WZ indium arsenide, +2.4% (11$\bar{2}$0) biaxial strain by SevenNet-l3i5 (machine-learned potential) → volume 30.4 Å³ per atom; vs measured: unstrained InAs (F-43m): volume 27.79 Å³/atom (diffraction)
HfNbRu$_2$Mo$_4$ (P4/mmm) by DFT (r2SCAN) → density of states within about 0.2 eV of the Fermi level 0.999 states/eV per atom
Mn$_3$WP$_2$As$_2$ (Pm), +2.4% (001) biaxial strain by DFT-LDA → magnetic moment 0.67 μB per atom
Nb$_2$CN (P3m1), [1$\bar{1}$00] axis strained uniaxially by -1% by DFT (PBE) → mean transverse strain 0.429 %
monoclinic Cr$_3$Se$_4$, +2% strain along the [010] axis, no transverse cell relaxation by DFT-LDA → magnetic moment 1.37 μB per atom
cubic cesium tin bromide (Pm$\bar{3}$m), [110] axis strained uniaxially by +2% by DFT (PBE) → electron effective mass 0.15 electron masses
ordered Zn$_{0.5}$Hg$_{0.5}$S$_{0.5}$Se$_{0.5}$ (R3m), [11$\bar{2}$0] axis strained uniaxially by +1% by MACE-MPA-0 (machine-learned potential) → energy relative to the unstrained cell 0.403 meV/atom, uniaxial stress, positive in tension 0.510 GPa
ordered In$_{0.25}$Ga$_{0.5}$Al$_{0.25}$Sb (Cm) by DFT (PBEsol) → volume 30.2 Å³ per atom
SrBaH4 (P4/mmm) by MACE-MPA-0 (machine-learned potential) → lowest optical phonon at the zone centre (negative if imaginary) 96.77 cm⁻¹
GaAl3As4 (Amm2), +2.4% biaxial strain in the (100) plane by DFT (PBE) → energy relative to the unstrained cell 11.58 meV/atom, mean in-plane stress, positive in tension 3.219 GPa
Heusler TiCo2Mn (Fm-3m) by SevenNet-0 (machine-learned potential) → volume 12.5 Å³ per atom
CuPt-ordered InP$_{0.5}$As$_{0.5}$ (R3m), [0001] axis strained uniaxially by +1% by GFN1-xTB (tight binding) → lowest optical phonon at the zone centre (negative if imaginary) 30.30 cm⁻¹
In$_2$SSe$_2$ (P$\bar{3}$m1), (0001) in-plane biaxial strain of +2%, no out-of-plane cell relaxation by PBE+D3(BJ) (remark: doubtful: the gap is so narrow that the bands may be crossed or inverted) → calculated smallest direct gap 0.662 eV
ordered KTa$_{0.5}$Nb$_{0.5}$S$_3$ (Fm$\bar{3}$m) by DFT (PBE) → density 3.918 g/cm³, mean distance to the nearest neighbour 2.633 Å, lattice constant a 9.736 Å, shortest distance from Nb to another atom 2.438 Å
ZrAu2 (I4/mmm) by DFT (PBEsol) → density 14.71 g/cm³, mean distance to the nearest neighbour 2.884 Å, lattice constant a 3.542 Å, lattice constant c 8.728 Å, mean distance from the Zr site to its 10 nearest neighbours 2.902 Å; vs measured: a = 3.53 Å (MoSi2 type)
B1 lithium fluoride, P = 10 GPa by GLLB-SC (remark: doubtful) → hole mass (harmonic mean over directions) 2.092 m_e
IrNi$_2$Cu$_2$Al$_5$ (Cm), -2% (001) biaxial strain by DFT (PBE) → volume 13.6 Å³ per atom
arsenic triiodide (AsI$_3$) (R$\bar{3}$), +1.6% strain along the [1$\bar{1}$00] axis, no transverse cell relaxation by r2SCAN+D3(BJ) → mean distance to the nearest neighbour 2.662 Å
ZnScAlO4 (Imma) by DFT (r2SCAN) → formation energy -2.99 eV per atom
KLaInTaO$_6$ (P4mm) by MACE-MPA-0 (machine-learned potential) (remark: without LO-TO splitting) → highest zone-center phonon 763 cm⁻¹
ZrSiC$_2$ (R3m) by HSE06@PBE → calculated band gap 1.79 eV
GeSc$_2$S$_4$ (I$\bar{4}$m2) by B3PW91 → calculated smallest direct gap 2.276 eV
moschelite (mercurous iodide), P = 2 GPa by r2SCAN+D3(BJ) → hole mass (harmonic mean over directions) 0.410 m_e
WNb$_2$CrN$_4$ (P$\bar{3}$m1) by revPBE (remark: not the ground state) → magnetic moment 0.15 μB per atom
AlCu (P$\bar{1}$) by DFT (r2SCAN) → formation energy -0.24 eV per atom; vs measured: AlCu (C2/m): formation enthalpy -9.8 kcal/mol, or -0.212 eV/atom (298 K)
ordered AlP$_{0.25}$As$_{0.75}$ (Pmm2), -1.6% (001) biaxial strain by DFT (r2SCAN) → volume 21.9 Å³ per atom
AlBNAs (R3m), P = 0.5 GPa by rev-vdW-DF2 → density of states within about 0.2 eV of the Fermi level 0.146 states/eV per atom
211 MAX phase Zr$_2$AlC, [0001] axis strained uniaxially by -1% by WC → calculated band gap 0.00 eV
L12 Pt$_3$In (Pm$\bar{3}$m) by CHGNet 0.3.0 (machine-learned potential) (remark: without LO-TO splitting) → highest zone-center phonon 143 cm⁻¹
AlBP2 (P3m1), -2% biaxial strain in the (0001) plane by DFT (r2SCAN) → lattice constant a 3.438 Å, lattice constant c 18.04 Å, density 2.691 g/cm³, mean distance to the nearest neighbour 2.087 Å, shortest distance from B to its first shell of neighbours 1.978 Å, longest distance from B to its first shell of neighbours 2.084 Å
Hf$_3$MoN$_2$ (Amm2), [001] axis strained uniaxially by +1.2% by DFT (PBE) → lattice constant a 3.211 Å, lattice constant b 7.511 Å, lattice constant c 7.330 Å, density 12.39 g/cm³, mean distance to the nearest neighbour 2.163 Å, shortest distance from Hf to its first shell of neighbours 2.190 Å
ordered Al$_{0.25}$Ga$_{0.75}$P (P$\bar{4}$3m), -3% (001) biaxial strain by GFN1-xTB (tight binding) (remark: without LO-TO splitting) → highest zone-center phonon 389 cm⁻¹